r²SCAN run on Mg₃₀BiO₃₂ (P4/mmm, tetragonal) finished: bulk modulus = 157 GPa
r²SCAN run on Ta₃S₂ (Aem2, orthorhombic) finished: bulk modulus = 129 GPa
r²SCAN run on PdPr₆La (P6̄m2, hexagonal) finished: bulk modulus = 29 GPa
r2SCAN+rVV10 run on CaGe₂S₂ (R3̄m, rhombohedral) finished: bulk modulus = 59 GPa
r²SCAN run on NiNb₂ (Fmmm, orthorhombic) finished: bulk modulus = 192 GPa
PBEsol run on GaAl2C (P3m1) finished: bulk modulus = 112 GPa
r²SCAN run on Ge₂As₂S₇ (P2₁/c, monoclinic) finished: bulk modulus = 8 GPa
r²SCAN run on Al₄Mg₂Ca₃Si₄P₂ (C2/m, monoclinic) finished: bulk modulus = 63 GPa
r2SCAN+rVV10 run on Nb3TeIBr3Cl3 (Cm) finished: bulk modulus = 27 GPa
r²SCAN run on BiLiKCsO₃ (P2₁/m, monoclinic) finished: bulk modulus = 27 GPa
r²SCAN run on Ti₃C₂N (Immm, orthorhombic) finished: bulk modulus = 276 GPa
r2SCAN+rVV10 run on arsenolite (arsenic(III) oxide) (Fd3̄m, cubic) finished: bulk modulus = 15 GPa; vs observed: bulk modulus = 7 GPa (synchrotron powder XRD equation of state)
PBEsol run on Cd₄MgCeSr₃LiAs₇ (R3m, rhombohedral) finished: bulk modulus = 54 GPa
r2SCAN+rVV10 run on Mg3HgCd2Sb12 (C2) finished: bulk modulus = 35 GPa
r2SCAN+rVV10 run on KLiBa2Ag2Po2Te4 (Pmmn) finished: bulk modulus = 34 GPa
r²SCAN run on Ga3Rh5O12 (R3) finished: bulk modulus = 243 GPa
r²SCAN run on half-Heusler YPdBi (F-43m) finished: bulk modulus = 87 GPa
r²SCAN run on Be₁₁Zn₂S₁₂ (C2, monoclinic) finished: bulk modulus = 78 GPa
r²SCAN run on GaAuCa (Pnma, orthorhombic) finished: bulk modulus = 72 GPa
r2SCAN+rVV10 run on Nd₃TlCs₂Te₆ (C2/m, monoclinic) finished: bulk modulus = 31 GPa
r²SCAN run on SnAl₄BaTe₈ (C2, monoclinic) finished: bulk modulus = 18 GPa
PBEsol run on TaHf₂N₂ (R3m, rhombohedral) finished: bulk modulus = 257 GPa
r²SCAN run on Ni₆ThCs₂P₆ (I4/mmm, tetragonal) finished: bulk modulus = 63 GPa
PBEsol run on ScNbC2 (R-3m) finished: bulk modulus = 240 GPa
r2SCAN+rVV10 run on Bi₂SrO₆ (P3̄1m, trigonal) finished: bulk modulus = 86 GPa
r²SCAN run on In₄BeSe₇ (C2, monoclinic) finished: bulk modulus = 33 GPa
r2SCAN+rVV10 run on TlScZr2Se6 (R-3) finished: bulk modulus = 28 GPa
r2SCAN+rVV10 run on ordered Cs₂Te₁.₅S₁.₅ (P2₁, monoclinic) finished: bulk modulus = 16 GPa
r²SCAN run on CaCuNiO4 (Pnma) finished: bulk modulus = 181 GPa
r²SCAN run on Th₂NiTe₆ (Pm, monoclinic) finished: bulk modulus = 51 GPa
r²SCAN run on K2NiF4-type RuBa₂O₄ finished: bulk modulus = 120 GPa
r²SCAN run on MoRuP2 (P63/mmc) finished: bulk modulus = 228 GPa